First-principles data

cubic GdIn₃ (Pm3̄m) by DFT-PBEsol (remark: in its own antiferromagnetic order) -> magnetic moment 0.00 μB/atom
corundum-type Ti2O3 (R-3c) by RPBE -> magnetic moment 0.00 μB/atom
Ni2MnIn (Fm-3m) by BLYP -> magnetic moment 1.06 μB/atom [measured: saturation moment per atom = 1.1 μB (powder, ground-state spontaneous magnetisation)]
Heusler Ru2MnGa (Fm-3m) by RPBE (remark: in its own antiferromagnetic order) -> magnetic moment 0.00 μB/atom
L12 Rh₃Ta (Pm3̄m) by r2SCANh -> magnetic moment 0.00 μB/atom
Mo5Ge3 (P63/mcm) by HSEsol -> magnetic moment 0.24 μB/atom
orthorhombic Al₂Fe₃Si₄ (Cmcm) by DFT-r2SCAN -> magnetic moment 0.00 μB/atom
Sm2Mn3Sb4S12 (C2/m) by BLYP (remark: in its own antiferromagnetic order; 4f moments left out) -> magnetic moment 0.00 μB/atom